Calculated properties

crystal, symmetry, case, experiment, method, remark, result
AlB3N2P2, "Amm2, #38", -, -, PET-MAD-S 1.6 (machine-learned potential), -, bulk modulus 164 GPa
Al4N2AsSb, "P-42m, #111", -, -, PET-OMAD-S (machine-learned potential), -, elastic constant C44 33.17 GPa; Poisson's ratio (Hill average) 0.360; longitudinal speed of sound in a polycrystal 5.840 km/s; transverse speed of sound in a polycrystal 2.728 km/s; elastic Debye temperature 359.0 K
IrTe2, C2/m, -, "a = 19.945, b = 3.996, c = 5.313 Å (powder XRD, on the paper's own axes); IrTe2 (P-3m1): density = 10.3 g/cm³ (X-ray density)", PBE+D3(BJ), -, density 10.48 g/cm³; mean distance to the nearest neighbour 2.631 Å; lattice constant a 20.02 Å; lattice constant b 4.025 Å; lattice constant c 5.276 Å; β of the conventional cell 90.81 °
FeMoPBi, "P3m1, #156", "[0001], [1-100] shear strain component = +1.12%", -, PBEsol, -, density of states at the Fermi level 1.015 states/eV per atom; mean Fermi velocity 2.215 10⁵ m/s; spin polarisation near the Fermi level -50.24 %; largest spin moment on one atom 1.292 μB; energy relative to the unstrained cell 0.489 meV/atom; shear stress 0.850 GPa
SrTiO3, P4mm, -, SrTiO3 (Pm-3m): volume = 11.91 Å³/atom (diffraction), PBE, -, volume 12.3 Å³/atom
Pt5InSi, "P4/mmm, #123", -, -, PET-OMat-S (machine-learned potential), -, formation energy -0.54 eV/atom
Zr2FeSe2S2, Cm, +0.5% biaxial strain in the (001) plane, -, PBE, -, "largest spin moment on one atom 2.246 μB; energy relative to the unstrained cell 0.350 meV/atom; mean in-plane stress, positive in tension 0.588 GPa"
PbPN3, "Amm2, #38", -, -, PBEsol, -, calculated smallest direct gap 0.357 eV
Hf3TiW8, "R3m, #160", +1.6% [0001] uniaxial strain, -, PBEsol, -, "density of states within about 0.4 eV of the Fermi level 0.480 states/eV per atom; energy relative to the unstrained cell 3.946 meV/atom; uniaxial stress, positive in tension 4.509 GPa"
InGa3Te4, "P3m1, #156", "biaxial ε∥ = +0.8%, (0001) plane", -, PBE+D3(BJ), -, lattice constant a 4.166 Å; lattice constant c 16.69 Å; density 5.524 g/cm³; mean distance to the nearest neighbour 2.633 Å; shortest distance from In to its first shell of neighbours 2.610 Å; longest distance from In to its first shell of neighbours 2.819 Å
RhCo, P-6m2, -2.4% biaxial strain in the (10-10) plane, -, PBEsol, -, lowest optical phonon at the zone centre (negative if imaginary) 171.9 cm⁻¹
MnLi, "Pm-3m, #221", using the MnV cell parameters, -, PBE, without LO-TO splitting, highest zone-center phonon 477 cm-1